Calculated properties

MnSbS2Cl in Pnma; r2SCAN+rVV10; mass density 4.01 g/cm3; energy relative to competing phases 37 meV per atom; energy of cohesion 3.62 eV atom⁻¹
Ca4MnO5 in No. 166; r2SCAN+U; mass density 3.72 g/cm3; energy relative to competing phases 15 meV per atom
Li2MnCl4 in Cmmm; r2SCAN+rVV10; magnetic moment 0.00 μ_B/atom
molybdomenite (PbSeO3); HSE06; computed E_g^dir 4.17 eV [lab value: band gap = 3.17 eV]
RbMgBe3F9 in No. 146; r2SCAN; cell volume per atom 14.8 Å^3/atom
MnSO4 in Cmcm; PBEsol+U+V; fraction of d character at the top of the valence band in PBEsol+U+V 10 %; average linear-response Hubbard U 6.75 eV; average metal–ligand intersite Hubbard V from linear response 1.12 eV
CsAgO in No. 63; r2SCAN+rVV10; cell volume per atom 28.9 Å^3/atom [lab value: CsAgO (I4/m): volume = 27.01 Å³/atom (diffraction)]
NaNbB4 in No. 191; PBE; formation enthalpy -0.37 eV atom⁻¹
V2O(BO3) in No. 62; r2SCAN; largest site-resolved magnetic moment 1.82 μB; magnetic polarization J 0.00 T; abs((N_↑ − N_↓)/(N_↑ + N_↓)) at E_F 0.0 %; magnetic energy difference ΔE = E_other − E_FM (lowest-energy other order) -43 meV per magnetic atom
BaAs in P41212; PBE; formation enthalpy -1.05 eV atom⁻¹
WO2Cl2 in Fmm2, no spin; r2SCAN+rVV10; mass density 4.62 g/cm3; energy of cohesion 5.16 eV atom⁻¹ [lab value: WO2Cl2 (phase not stated): density = 4.67 g/cm³]
PbMgBr4 in I41/a; r2SCAN+rVV10; cell volume per atom 30.3 Å^3/atom
NaAgFe2O4 in P21; r2SCAN+U; formation enthalpy -1.44 eV atom⁻¹
Sr2MnO3F in No. 129; r2SCAN+U; magnetic moment 0.00 μ_B/atom
CsBeAuS2 in No. 67; HSEsol; computed band gap 1.88 eV
MgCoH3 in No. 167; r2SCAN; mass density 3.97 g/cm3; energy relative to competing phases 42 meV per atom; energy of cohesion 2.90 eV atom⁻¹
Tl3FeCl5 in I4/mcm; r2SCAN+U; largest site-resolved magnetic moment 3.49 μB; magnetic polarization J 0.00 T; magnetic energy difference ΔE = E_other − E_FM (lowest-energy other order) -1 meV per magnetic atom
BiCuO2 in P21/m; optB86b-vdW; cell volume per atom 16.2 Å^3/atom
Eu2C6S in P-3m1; r2SCAN; mass density 5.38 g/cm3; energy relative to competing phases -13 meV per atom; energy of cohesion 6.53 eV atom⁻¹; electronic density of states at the Fermi level N(E_F) 0.17 per eV per atom
Ba2CoTaO6 in No. 15; r2SCAN+U; formation enthalpy -2.83 eV atom⁻¹
GaTaO4 in No. 65; PBEsol; cell volume per atom 10.9 Å^3/atom
NiTcO3 in No. 163, element: Tc; PBEsol+U+V; average linear-response Hubbard U 4.66 eV; average metal–ligand intersite Hubbard V from linear response 0.95 eV; fraction of d character at the top of the valence band in PBEsol+U+V 29 %
Ti3WB6 in Amm2; r2SCAN; shear modulus of elasticity 253.9 GPa; Young's modulus 583 GPa
Li2BaGeS4 in No. 121; HSEsol; computed band gap 3.11 eV [lab value: band gap = 3.66 eV (tetragonal)]